Simulation summary

1. monoclinic HfCl4 (hafnium tetrachloride) (P2/c), -3% [001] uniaxial strain: PBE+D3(BJ) lattice constant a 6.225 Å, lattice constant b 7.523 Å, lattice constant c 5.991 Å, density 3.940 g/cm³, mean distance to the nearest neighbour 2.370 Å, shortest distance from Hf to its first shell of neighbours 2.308 Å; vs lab value: HfCl4 (P2/c): a = 6.327, b = 7.377, c = 6.2 Å (diffraction, on the paper's own axes); unstrained HfCl4 (P2/c): density = 3.9 g/cm³
2. hexagonal NbSnSe2Te2 (P-6m2), at p = 3 GPa: PBE+D3(BJ) lattice constant a 3.661 Å, lattice constant c 12.21 Å, density 7.320 g/cm³, mean distance to the nearest neighbour 2.759 Å, mean distance from the Sn site to its 6 nearest neighbours 2.746 Å
3. rocksalt calcium sulfide: PBEsol lattice constant a 5.639 Å, density 2.672 g/cm³, mean distance to the nearest neighbour 2.819 Å; vs lab value: a = 5.68 Å (NaCl type, 298 K), density = 2.59 g/cm³ (oldhamite, cubic)
4. monoclinic SnCdGe2N4 (Cm): PBEsol lattice constant a 8.846 Å, lattice constant b 5.664 Å, lattice constant c 5.163 Å, density 6.655 g/cm³, mean distance to the nearest neighbour 1.929 Å, β of the conventional cell 123.5 °
5. tetragonal SnGe3 (P-4m2): PBEsol lattice constant a 4.163 Å, lattice constant c 5.913 Å, density 5.454 g/cm³, mean distance to the nearest neighbour 2.524 Å, shortest distance from Sn to its first shell of neighbours 2.615 Å, longest distance from Sn to its first shell of neighbours 2.615 Å
6. NbMnC (Pnc2), +3.6% uniaxial strain along [001]: PBEsol lattice constant a 5.047 Å, lattice constant b 4.584 Å, lattice constant c 6.132 Å, density 7.485 g/cm³, mean distance to the nearest neighbour 2.043 Å, shortest distance from C to its first shell of neighbours 2.030 Å
7. orthorhombic AlB3N4 (Imm2), at p = 4 GPa: r2SCAN+rVV10 lattice constant a 2.623 Å, lattice constant b 11.85 Å, lattice constant c 4.679 Å, density 2.638 g/cm³, mean distance to the nearest neighbour 1.491 Å, shortest distance from N to its first shell of neighbours 1.359 Å
8. cassiterite (tin dioxide): PBEsol lattice constant a 4.777 Å, lattice constant c 3.221 Å, density 6.807 g/cm³, mean distance to the nearest neighbour 2.070 Å; vs lab value: a = 4.737, c = 3.186 Å (rutile, diffraction), density = 6950 kg/m³ (tetragonal, 293 K)
9. rock-salt BaSe (Fm-3m): r2SCAN lattice constant a 6.645 Å, density 4.896 g/cm³, mean distance to the nearest neighbour 3.323 Å; vs lab value: a = 6.589 Å (NaCl (B1) type), density = 5.02 g/cm³ (B1)
10. hexagonal Ni7Si4 (P-6m2), (0001) in-plane biaxial strain of +1.5%: PBEsol lattice constant a 3.879 Å, lattice constant c 9.615 Å, density 6.935 g/cm³, mean distance to the nearest neighbour 2.300 Å, shortest distance from Ni to its first shell of neighbours 2.239 Å, longest distance from Ni to its first shell of neighbours 2.569 Å
11. ZnInGaTe4 (C2), -1.5% biaxial strain in the (001) plane: r2SCAN lattice constant a 8.628 Å, lattice constant b 12.16 Å, lattice constant c 6.040 Å, density 5.702 g/cm³, mean distance to the nearest neighbour 2.661 Å, shortest distance from In to its first shell of neighbours 2.797 Å
12. rhombohedral In3Ga2P2As3 (R3m): r2SCAN lattice constant a 4.137 Å, lattice constant c 50.78 Å, density 5.101 g/cm³, mean distance to the nearest neighbour 2.491 Å
13. orthorhombic AgAuS (Fddd), (001) in-plane biaxial strain of +1.2%: PBEsol lattice constant a 9.669 Å, lattice constant b 10.11 Å, lattice constant c 9.932 Å, density 9.223 g/cm³, mean distance to the nearest neighbour 2.411 Å, shortest distance from S to its first shell of neighbours 2.307 Å; vs lab value: unstrained AgAuS (petrovskaite): density = 9.44 g/cm³ (X-ray density)
14. tetragonal FeGa2Te4 (P-42m), at p = 3 GPa: PBE lattice constant a 5.838 Å, lattice constant c 5.913 Å, density 5.815 g/cm³, mean distance to the nearest neighbour 2.586 Å, shortest distance from Te to its first shell of neighbours 2.563 Å, longest distance from Te to its first shell of neighbours 2.643 Å
15. orthorhombic IrAg3 (Cmmm), at p = 4 GPa: r2SCAN lattice constant a 2.818 Å, lattice constant b 4.702 Å, lattice constant c 9.667 Å, density 13.38 g/cm³, mean distance to the nearest neighbour 2.741 Å, mean distance from the Ag site to its 14 nearest neighbours 2.951 Å
16. orthorhombic Pd5IrGeSi2 (Amm2), (010) in-plane biaxial strain of +1.5%: r2SCAN lattice constant a 3.772 Å, lattice constant b 10.69 Å, lattice constant c 6.633 Å, density 10.60 g/cm³, mean distance to the nearest neighbour 2.425 Å, shortest distance from Si to its first shell of neighbours 2.311 Å
17. orthorhombic TaNb5P6 (Imm2), (010) in-plane biaxial strain of -2.4%: PBE lattice constant a 3.260 Å, lattice constant b 10.25 Å, lattice constant c 11.15 Å, density 7.413 g/cm³, mean distance to the nearest neighbour 2.514 Å, shortest distance from Ta to its first shell of neighbours 2.527 Å
18. rhombohedral SnSi4CGe4 (R3m): r2SCAN lattice constant a 3.848 Å, lattice constant c 47.68 Å, density 4.348 g/cm³, mean distance to the nearest neighbour 2.283 Å
19. orthorhombic SrHfO3 (strontium hafnate) (Cmcm), -0.5% [100] uniaxial strain: PBE lattice constant a 8.138 Å, lattice constant b 8.274 Å, lattice constant c 8.231 Å, density 7.528 g/cm³, mean distance to the nearest neighbour 2.192 Å, shortest distance from O to its first shell of neighbours 2.082 Å; vs lab value: unstrained SrHfO3 (orthorhombic perovskite, Pnma): density = 7.6 g/cm³
20. orthorhombic HfZrO4 (HZO) (Pmmn), +0.8% [001] uniaxial strain: PBE lattice constant a 3.602 Å, lattice constant b 3.603 Å, lattice constant c 10.59 Å, density 8.060 g/cm³, mean distance to the nearest neighbour 2.068 Å, shortest distance from Zr to its first shell of neighbours 2.073 Å
21. orthorhombic NiCrO4 (nickel chromate) (Cmcm): LDA lattice constant a 5.384 Å, lattice constant b 7.864 Å, lattice constant c 5.933 Å, density 4.619 g/cm³, mean distance to the nearest neighbour 1.693 Å, shortest distance from Ni to its first shell of neighbours 1.871 Å; vs lab value: a = 5.484, b = 8.22 Å (powder, X-ray diffraction, on the paper's own axes)
22. HfZr3 (P-6m2): PBEsol lattice constant a 3.181 Å, lattice constant c 10.17 Å, density 8.426 g/cm³, mean distance to the nearest neighbour 3.128 Å
23. rhombohedral CaCeFe2O6 (R32): PBEsol lattice constant a 5.377 Å, lattice constant c 12.74 Å, density 6.056 g/cm³, mean distance to the nearest neighbour 1.994 Å, shortest distance from O to its first shell of neighbours 1.908 Å, longest distance from O to its first shell of neighbours 1.935 Å
24. orthorhombic PdNiGe2 (Pmc21), -1.5% [010] uniaxial strain: PBEsol lattice constant a 3.496 Å, lattice constant b 5.919 Å, lattice constant c 5.562 Å, density 8.958 g/cm³, mean distance to the nearest neighbour 2.390 Å, shortest distance from Ge to its first shell of neighbours 2.364 Å